Computed values

GGA-PBEsol predicts that LaNiGa₅ (space group P4/mmm) has a bulk modulus B of 85 GPa. GGA-PBEsol predicts that Na₂HfI₆ (space group R-3) has a directionally averaged hole effective mass (harmonic mean) of 0.611 m_e. revTPSS predicts that Ag2CdVTe4 (space group I-42m) has a magnetic moment of 0.13 Bohr magnetons per atom. MS-B86bl gives WAs₂ (space group C2/m) (+1% (001) biaxial strain, out-of-plane dimension fixed) a density of states within about 0.2 eV of the Fermi energy of 0.387 states/eV per atom, an energy difference ΔE with respect to the unstrained lattice of 3.714 meV/atom and a mean in-plane stress (negative in compression) of 3.499 GPa. SOGGA predicts that TiNbMo₆ (space group Amm2) has a density of states within about 0.2 eV of the Fermi energy of 0.572 states/eV per atom. GGA-PBEsol gives ScInAlN₃ (space group P3m1) (pressure: 8 GPa) an average volume per atom of 10.3 Å³/atom. PBEsol+D3(BJ) predicts that InAl₃N₄ (space group Amm2) has a calculated bandgap of 1.89 eV. r²SCAN predicts that Ba₃VSe₅ (space group I4/mcm) (remark: without LO-TO splitting) has a highest-frequency Γ mode without LO–TO splitting of 340 cm⁻¹. MACE-MPA-0 (machine-learned potential) predicts that Cu₃C (space group P6₃22) has a softest optical mode frequency at q = 0 (negative if unstable) of 83.48 cm⁻¹. SevenNet-l3i5+D3(BJ) (machine-learned potential) gives Rb₂AgNbO₄ (space group I-42m) (with the lattice vectors of Rb₂KNbO₄) (remark: without LO-TO splitting) a highest-frequency Γ mode without LO–TO splitting of 756 cm⁻¹. GW (G0W0@r²SCAN) gives rutile MgF2 (space group P42/mnm) (started as Pnnm) a calculated minimum vertical band gap of 11.91 eV. When it is measured, the band gap is 12.4 eV (reflectance). GGA-PBEsol gives FeBe3 (space group P4/mmm) (-1.6% uniaxial strain along [110]) (remark: not the ground state) a density of states within about 0.4 eV of the Fermi energy of 0.513 states/eV per atom, a largest normal-mode wavenumber at the simulation cell's Brillouin-zone center of 627.6 cm⁻¹, a highest spin moment of any atom of 0.950 Bohr magnetons, an energy difference ΔE with respect to the unstrained lattice of 1.892 meV/atom and a longitudinal stress in uniaxial tension (+) or compression (−) of -4.881 GPa. r²SCAN gives In₄N₃P (space group Cm) a lattice constant a of 13.62 Å, a unit-cell edge length b of 3.695 Å, a lattice constant c of 6.392 Å, a volumetric mass density of 6.195 g/cm^3, a mean NN distance of 2.221 Å and a conventional unit-cell parameter β of 117.4 °. SOGGA gives Cd₂GeSiSb₄ (space group I-4) an average volume per atom of 30.1 Å³/atom. HSE predicts that Cd₂InSbO₆ (space group R3) has a calculated minimum vertical band gap of 2.436 eV. PET-MAD-S 1.6 (machine-learned potential) predicts that Zn₂GaAl₃O₈ (space group R-3m) has a softest optical mode frequency at q = 0 (negative if unstable) of 181.1 cm⁻¹, a lattice thermal conductivity (κxx + κyy + κzz)/3 at room temperature of 22.98 W/(m K), an in-plane (⊥ c) lattice thermal conductivity at room temperature of 21.46 W/(m K), a lattice thermal conductivity parallel to c (300 K) of 26.02 W/(m K) and an average lattice thermal conductivity of the isotopically pure crystal at room temperature of 23.68 W/(m K). PET-MAD-S 1.6 (machine-learned potential) gives RbKBi2F8 (space group C2/m) an average volume per atom of 17.7 Å³/atom. HSE predicts that ScPtPd2 (space group P4/mmm) (at 5 GPa) has a density of states within about 0.2 eV of the Fermi energy of 0.443 states/eV per atom and an average band velocity magnitude at EF of 5.403 10⁵ m/s. SCAN0 gives Mg₃Cd₂ZnS₆ (space group P-4m2) a calculated minimum vertical band gap of 4.272 eV. HSE03 gives HfTa₃In₈ (space group I4/mmm) a calculated bandgap of 0.00 eV. r²SCAN predicts that ZnCrO₄ (space group P2/c) has a ⟨dNN⟩ (Cr site, 6-fold coordination) of 1.849 Å. rVV10 gives β-Bi₂Ti₄O₁₁ (under uniaxial strain of +0.5% in the [010] direction) a calculated bandgap of 2.14 eV. Experiment gives unstrained Bi2Ti4O11 (monoclinic, C2/c) an optical gap of 3.24 eV (powder, UV-Vis diffuse reflectance). DFT-LDA gives Mg₂CdO₃ (space group P-3m1) (+1.6% (10-10) biaxial strain) an average volume per atom of 10.6 Å³/atom. r²SCAN predicts that BaHBrCl (space group Pm) (-0.5% biaxial strain in the (001) plane) (remark: without LO-TO splitting) has a highest-frequency Γ mode without LO–TO splitting of 4373 cm⁻¹.